First-principles data

Q: What does GGA-PBE give for rock-salt ZrN (space group Fm-3m)?
A: The volume is 12 Å³ per atom.
As measured, it has a volume of 11.99 Å³/atom (diffraction).

Task: estimate the PET-OMAD-S (machine-learned potential) result for ZnCa2As2 (space group I4/mmm, No. 139).
Answer: volume 27 Å³ per atom

Q: What does MACE-MPA-0+D3(BJ) (machine-learned potential) give for BiSbTe2 (space group P3m1) (+1.2% uniaxial strain along [1-100])?
A: The volume is 33 Å³ per atom.

Task: estimate the GGA-PBEsol result for SnHfPb2O6 (space group P4/mmm, No. 123).
Answer: volume 14 Å³ per atom

Q: What does MACE-MPA-0 (machine-learned potential) give for Sn2InCuO6 (space group Pmm2, No. 25) (+1.2% uniaxial strain along [001])?
A: The volume is 15 Å³ per atom.

Q: What does PET-OMat-S (machine-learned potential) give for Pt2Pd2Fe3Mn (space group P4mm, No. 99)?
A: The volume is 14 Å³ per atom.

Q: What does GGA-PBEsol give for Al2SbAs (space group P-4m2, No. 115) (remark: doubtful)?
A: The volume is 26 Å³ per atom.

Q: What does rev-vdW-DF2 give for WNbSe2Te2 (space group P3m1) (-0.8% biaxial strain in the (0001) plane)?
A: The volume is 23 Å³ per atom.

Task: estimate the GGA-PBE result for SnK4Te4 (space group P-43m, No. 215).
Answer: volume 43 Å³ per atom

Task: estimate the SevenNet-0 (machine-learned potential) result for ZrTaSe2 (space group P-6m2, No. 187).
Answer: volume 23 Å³ per atom

Task: estimate the PET-OMat-S (machine-learned potential) result for Ga2Sb2SeSTe4 (space group Imm2, No. 44).
Answer: volume 28 Å³ per atom

Task: estimate the PET-OMat-S (machine-learned potential) result for Rb2AgMnF6 (space group Fm-3m).
Answer: volume 17 Å³ per atom